Calculated properties

Calculations on KLiSiF6 in P63mc with DD-r²SCANH yield a calculated band gap of 14.77 eV.
With r²SCAN+rVV10, we obtain for monoclinic ferroelectric Sn2P2S6 a net moment of 0.00 μB/atom.
Calculations on FeVSbO6 in P42nm with r²SCAN+U yield a shear modulus of 114 GPa and a Young's modulus of 293 GPa.
Calculations on Th2NiC2 in I4/mmm with r²SCAN+rVV10 yield a volume of 17.3 Å³/atom.
Calculations on NiCl3 in Fdd2 with PBE yield an energy of formation of -0.52 eV/atom.
With r²SCAN+rVV10, we obtain for Ba2BiNbN2 in P21/m a shear modulus of 26 GPa and a Young's modulus of 64 GPa.
With r2SCAN, we obtain for ZnPdPt2O6 in Cmmm a net moment of 0.00 μB/atom.
Calculations on CsSbS2 in C2/c with r2SCAN yield a net moment of 0.00 μB/atom.
With PBEsol, we obtain for Ag2BeSiO4 in I-4 a volume of 11.0 Å³/atom.
Calculations on PbS in Cmcm with r²SCAN+rVV10 yield a net moment of 0.00 μB/atom.
Calculations on Hg3S2 in C2 with HSE06+D3 yield a volume of 24.0 Å³/atom.
Calculations on AuTe2Br in Cmcm with HSE06 yield a calculated least direct gap of 0.98 eV.
With r²SCAN+rVV10, we obtain for Sr5Pb2S2I10 in P3m1 an energy of formation of -1.64 eV/atom.
With r2SCAN, we obtain for Co21Ir2Pt6 in C2/m (remark: the magnetic order is undecided) a net moment of 1.55 μB/atom.
Calculations on ZrSb in P63/mmc with PBE yield a density of 6.92 g/cm³, an energy above competing phases of 68 meV/atom, a cohesive energy of 5.10 eV/atom and a states at Fermi level of 0.75 per eV per atom.
With r2SCAN, we obtain for LiNbO3-type FeInO3 a volume of 11.3 Å³/atom. In experiments on FeInO3 (P63/mmc), the volume is 11.67 Å³/atom (296 K, diffraction).
Calculations on NiBe7C2 in I4/mmm (no spin) with r2SCAN yield an energy of formation of -0.10 eV/atom.
Calculations on HfB12 in Fm-3m with PBE yield a volume of 7.8 Å³/atom.
Calculations on La(CN)3 in P63/m with r2SCAN yield a volume of 19.7 Å³/atom.
Calculations on TiVF6 in R-3 with r²SCAN+rVV10 yield an energy of formation of -3.53 eV/atom.
With r²SCAN+rVV10, we obtain for α-CoI2 a gain of a spin spiral over the lowest collinear order of 0.4 meV per magnetic atom, a period of the spin spiral of 5 Å, an angle from collinear of the spiral's nearest spins that turn of 60 ° and a twist of the spin spiral of 658 ° per nm.
With r2SCAN, we obtain for LaPd3O4 in Pm-3n a volume of 12.9 Å³/atom.
Calculations on Ag2NdO4 in I41/a with PBE yield a density of 7.32 g/cm³, an energy above competing phases of -18 meV/atom and a states at Fermi level of 0.57 per eV per atom.
Calculations on SiO2 in Ama2 with GW (G₀W₀@r²SCAN) yield a calculated band gap of 9.68 eV. In experiments on SiO2 (amorphous, fused silica), the band gap is 9.0 eV (298 K).